DFT results

At the GGA-PBEsol level, CdZnSSe [P3m1] (+3.6% uniaxial strain along [0001]) shows an average strain perpendicular to the loading direction of -1.076 %.
According to GGA-PBEsol, monoclinic RuCo₂Cu [No. 12] (uniaxially strained by +3.6% along [010], zero transverse strain) (remark: not the ground state) has a net spin moment of 0.74 μB per atom.
According to GGA-PBEsol, hexagonal HfNbN₂ [No. 187] (uniaxial [112̄0] strain of +1%) has a minimum optical phonon frequency ω_min at the Γ point (imaginary modes negative) of 136.8 cm-1.
At the PET-OMat-S (machine-learned potential) level, TiV3O8 [Pmmm] shows a minimum optical phonon frequency ω_min at the Γ point (imaginary modes negative) of -92.27 cm-1.
According to GGA-PBEsol, orthorhombic HgZn₃S₂Se₂ [No. 38] (ε_biax = -1% in the (010) plane) has a first-shell Se bond distance (max.) of 2.580 angstrom and a (010) out-of-plane strain of 0.876 %.
At the GGA-PBEsol level, 15R-SiC [R3m] shows a volume per atom of 10.8 Å3/atom. In experiments on SiC (P3m1), the volume is 10.34 Å³/atom (diffraction).
According to PET-MAD-S 1.6 (machine-learned potential), AgInB4C4 [P2/m] has a volume per atom of 10.8 Å3/atom.
According to GGA-PBE, an atomically thin sheet of germanium(II) selenide (GeSe) has a length of lattice vector a of 3.975 angstrom, a b-axis lattice constant of 4.281 angstrom, an average nearest-neighbor distance ⟨dNN⟩ of 2.541 angstrom, an out-of-plane distance between the outermost atoms of 2.600 angstrom, a minimum first-shell distance around Se of 2.541 angstrom and a first-shell Se bond distance (max.) of 2.662 angstrom.
According to GGA-PBE, LiAg3Cl4 [C2/m] (remark: without LO-TO splitting) has a highest phonon wavenumber at q = 0 (without LO–TO splitting) of 239 cm-1.
According to GGA-PBE, trigonal Ga₃AlN₂P₂ [No. 156] (ε_biax = +1% in the (112̄0) plane) has a N(E) within ~0.2 eV of EF of 0.090 states/eV per atom.
According to GGA-PBEsol, RbAu3Se2 [P-3m1] (+2.4% biaxial strain in the (0001) plane) has a conduction-band effective mass of 0.29 m_0.
At the MEAM (force field) level, Mn2Fe3Co3 [Pmm2] (remark: without LO-TO splitting) shows a highest phonon wavenumber at q = 0 (without LO–TO splitting) of 344 cm-1.
According to PBE+U, hexagonal K₆MnO₄ [No. 186] (collinear AFM, moments changing sign from one (0001) plane to the next) has a net spin moment of 0.00 μB per atom.
According to GGA-PBEsol, monoclinic Ga₅AlN₆ [No. 6] has a directional harmonic mean hole mass ⟨1/mh*⟩⁻¹ of 0.413 m_0.
At the LDA (VWN) level, HfMoTe4 [Pmn21] shows a N(E) within ~0.4 eV of EF of 0.539 states/eV per atom.
At the PET-OMat-S (machine-learned potential) level, trigonal HgZnS₂ [No. 156] shows a stiffness matrix element C44 of 20.71 GPa, a Poisson's ratio (Voigt–Reuss–Hill average) of 0.326, an isotropic aggregate VP of 3.856 km/s, a transverse sound velocity vt of the polycrystalline aggregate of 1.960 km/s and a Debye temperature derived from elastic moduli of 228.6 K.
According to r²SCAN, monoclinic Al₄PAs₃ [No. 8] (remark: doubtful) has a conduction-band effective mass of 0.32 m_0.
According to GGA-PBE, trigonal La₂Y₂Lu₂O₉ [No. 156] (uniaxial [0001] strain of +2.4%) has a conduction-band effective mass of 1.94 m_0.
According to PET-OMAD-S (machine-learned potential), orthorhombic MgAgCu [No. 74] has a minimum optical phonon frequency ω_min at the Γ point (imaginary modes negative) of 18.27 cm-1.
According to WC, rhombohedral CuPTe₂ [No. 160] (pressurized to 4 GPa) (remark: doubtful: it relaxed to a cell whose proportions differ from the given one's by over 8%) has a N(E) within ~0.2 eV of EF of 0.492 states/eV per atom and a ⟨vF⟩ of 7.699 10⁵ m/s.
At the PBE0 level, trigonal Sc₂Ge₂Se₅ [No. 164] shows a calculated band-gap energy of 1.86 eV.
According to r2SCAN+D3(BJ), trigonal Bi₅SbSe₂Te₇ [No. 156] (ε_biax = +1% in the (0001) plane) has a length of lattice vector a of 4.360 angstrom, a c-axis lattice parameter of 30.47 angstrom, a ρ of 7.341 g/cm^3, an average nearest-neighbor distance ⟨dNN⟩ of 3.053 angstrom, a minimum first-shell distance around Se of 2.903 angstrom and a first-shell Se bond distance (max.) of 3.115 angstrom.
According to PBE+D3(BJ), TiVCl6 [P-31m] (+0.8% uniaxial strain along [0001]) has a N(E) within ~0.2 eV of EF of 0.640 states/eV per atom, a spin polarization near EF of 69.68 %, a highest spin moment of any atom of 1.864 μB and a uniaxial normal stress (compression negative) of 0.622 GPa.
According to r²SCAN, monoclinic Ge₃Si₅C₄ [No. 6] (ε_biax = +0.8% in the (100) plane) has a length of lattice vector a of 4.840 angstrom, a b-axis lattice constant of 3.025 angstrom, a c-axis lattice parameter of 11.27 angstrom, a ρ of 4.094 g/cm^3, an average nearest-neighbor distance ⟨dNN⟩ of 1.939 angstrom and a minimum first-shell distance around Si of 1.845 angstrom.
At the GGA-PBE level, tetragonal Er₃SmFe₈As₈ [No. 123] shows a formation energy of -0.62 eV atom⁻¹.
According to PW91, CeMg2Si2-type BaPd₂As₂ has a N(E) within ~0.2 eV of EF of 0.387 states/eV per atom.
At the MACE-MPA-0 (machine-learned potential) level, inverse Heusler Mn₂CoAl [No. 216] (ε_biax = +1.6% in the (001) plane) shows an E_strain of 3.162 meV per atom and an average in-plane stress (tensile positive) of 2.704 GPa.
According to GGA-PBE, rhombohedral Cd₂Zn₃S₄Se [No. 160] has a directional harmonic mean hole mass ⟨1/mh*⟩⁻¹ of 0.371 m_0.
At the GGA-PBEsol level, tetragonal ZrPtGe [No. 129] shows a volume per atom of 20.5 Å3/atom. In experiments on ZrPtGe (Pnma), the volume is 16.91 Å³/atom (295 K, diffraction).
At the LDA level, cubic Ni₃Pd [No. 225] (pressurized to 8 GPa) shows a N(E) within ~0.2 eV of EF of 1.837 states/eV per atom, a spin polarization near EF of -36.91 % and a highest spin moment of any atom of 0.482 μB.
According to r²SCAN, monoclinic MgCd₃S₄ [No. 6] has a conduction-band effective mass of 0.20 m_0.
According to GGA-PBE, hexagonal beryllium (Be) [No. 194] (ε_biax = +1.6% in the (0001) plane) (remark: doubtful) has a minimum optical phonon frequency ω_min at the Γ point (imaginary modes negative) of 490.1 cm-1.